At the PET-OMat-S (machine-learned potential) level, Nb4AlC3 [P63/mmc] shows a volume of 13.2 Å³/atom.

According to vdW-DF-cx, Sc2I3Br3 [R3] has a volume of 32.1 Å³/atom.

At the LAK level, PbZrO<sub>3</sub> [Amm2, no. 38] (ε<sub>biax</sub> = +0.8% in the (001) plane) shows a volume of 15.3 Å³/atom. Measurements on unstrained PbZrO3 (Amm2) find a volume of 14.36 Å³/atom (diffraction).

According to DFT-PBEsol, Mn2PtPd2Ni3 [Pmm2] has a volume of 12.6 Å³/atom.

At the DFT-PBEsol level, CSi7 [Amm2] (+2.4% biaxial strain in the (100) plane) shows a volume of 17.9 Å³/atom.

At the SevenNet-0 (machine-learned potential) level, Mn<sub>2</sub>FeGe [Ama2, no. 40] (under uniaxial strain of -3% in the [001] direction) shows a volume of 11.7 Å³/atom.

According to DFT-PBE, ScTaO<sub>4</sub> [Cmc2<sub>1</sub>, no. 36] has a volume of 12.8 Å³/atom.

According to DFT (LDA), 1T-SnSSe has a volume of 23.0 Å³/atom.